Computed values

Compound	Space group	Case	Theory	Remark	Mean atomic volume [Å³/atom]	measured
Ta4Ru5Ag	C2/m	-	r²SCAN	-	15.7	-
C20H10N2	P-1	at 1.5 GPa	HSE06+D3(BJ)	doubtful: the cell isn't fully relaxed	9.2	C20H10N2 (P-1) at ambient pressure: volume = 10.24 Å³/atom (100 K, diffraction)
brownmillerite-type Sr2In2O5	-	-	GGA-PBEsol	-	15.5	volume = 15.46 Å³/atom (diffraction)
La2Rh3Ag	R-3m	-	r²SCAN	-	19.4	-
Mo2VSi2	P4/mbm	-	r²SCAN	-	13.9	-
HfCrNi6	Pmm2	-	GGA-PBEsol	-	11.6	-
TiNi	P4/nmm	-	DFT-LDA	-	12.7	TiNi (P21/m): volume = 13.70 Å³/atom (diffraction)
Ge2Sn3C3	Pm	-0.75% uniaxial strain along [100]	GGA-PBEsol	-	17.6	-
NiPt3Te4	Fmmm	+2% biaxial strain in the (001) plane	MACE-MPA-0 (machine-learned potential)	-	26.8	-
HgAt	Fm-3m	-	DFT-LDA	-	33.3	-
Cs2BiF6	Fm-3m	-	mBEEF	-	23.3	-
Sc4CoAg3	P4/mmm	+2.4% uniaxial strain along [001]	PET-OMat-S (machine-learned potential)	-	19.1	-